Calculated properties

In the lab, NaBr (Fm-3m) shows a shear modulus of 11.6 GPa, a Young's modulus of 30 GPa (polycrystal, 298 K), a C11 of 40.12 GPa (NaCl structure, single crystal, 298 K, adiabatic, ultrasonic), a C12 of 10.01 GPa (300 K), a C44 of 9.7 GPa (rock-salt, single crystal, 293 K) and a Poisson's ratio of 0.27 (single crystal, 300 K, isotropic average of handbook single-crystal elastic constants). DFT-PBE gives B1 NaBr a G_VRH of 11.17 GPa, an E_VRH of 28.11 GPa, an elastic stiffness constant C11 of 37.87 GPa, an elastic stiffness constant C12 of 10.10 GPa, an elastic stiffness constant C44 of 9.65 GPa and a Poisson's ratio (Voigt–Reuss–Hill average) of 0.258.

As measured, undoped C (diamond, Fd-3m) has a band gap of 5.5 eV (bulk). PBE0@PBE gives Si substituting for C in C [Fd-3m] (1 in 32) a computed maximum bandgap in the neighbourhood of the Fermi energy of 5.445 eV and a computed HOMO-LUMO gap of 5.445 eV.

DFT-PBEsol predicts that TiNi2Al3 [P-3m1] has a density of states within about 0.4 eV of the Fermi energy of 0.770 states/eV per atom.

DFT-PBE predicts that spinel Ni2GeO4 has an E_form of -1.11 eV/atom.

HSE06@PBE gives the (010) surface of GaAl2As3 [Imm2] (12.2 Å film) an electron affinity χ of 3.83 eV.

DFT (LDA) predicts that rutile WO2(100) [P42/mnm] (film 12.3 angstroms in thickness) has an average nearest-neighbor distance of 1.930 Å, an extent of the slab's atomic coordinates along the surface normal of 12.45 Å and a shortest interatomic distance of 1.868 Å.

DFT (LDA) gives zinc-blende InSb [F-43m] (remark: doubtful) a max. Γ phonon freq. (computed cell) of 178.2 1/cm.

rev-vdW-DF2 predicts that a neutral O vacancy in ThSiO4 [I41/amd] (36 atoms per supercell, pure elements as reference) (remark: doubtful: it includes the strain energy of another functional's geometry) has a defect formation enthalpy ΔH_f of 6.09 eV.

Measurements on Al2O3 (R-3c) find a band gap of 8.8 eV (α, direct). DFT (LDA) predicts that sapphire (Al2O3) has a computed E_g (direct) of 5.963 eV.

DFT-PBEsol predicts that an As atom occupying a Ge lattice site in Mn2IrGe [F-43m] (substituted fraction x = 1/8) has a density of states within about 0.4 eV of the Fermi energy of 0.708 states/eV per atom, a DOS spin polarization near E_F of 76.44 %, a net spin magnetisation per cell of 25.02 μ_B and a largest atomic spin magnetic moment of 3.126 μ_B.

When VC (Fm-3m) is measured, the work function is 3.85 eV (298 K). DFT-PBE gives VC(11-20) [P-6m2] (film 9.8 angstroms in thickness) a vacuum work function of 3.83 eV.

DFT-PBEsol gives Bi2O2Se(101) [I4/mmm] (film 7.4 angstroms in thickness) an electron affinity χ of 3.06 eV.

In experiments on GaSe (P63/mmc), the smallest direct gap is 1.97 eV (powder, diffuse reflectance). PBEsol+D3(BJ)+SOC gives beta-GaSe a computed E_g (direct) of 0.751 eV.

DFT-PBE gives In2Al2S5O(100) [C2] (film 13.6 angstroms in thickness) a computed band gap of 0.97 eV.

DFT-PBEsol gives a Hf atom occupying an In lattice site in ZnCdIn4S8 [I-4m2] (substituted fraction x = 1/8) a computed maximum bandgap in the neighbourhood of the Fermi energy of 1.223 eV and a computed HOMO-LUMO gap of 0.000 eV.

revPBE+D3(BJ) gives a neutral Li vacancy in LiC [Immm] (32-atom host supercell, C-rich regime) (remark: doubtful: it includes the strain energy of another functional's geometry) a defect formation enthalpy ΔH_f of 4.47 eV.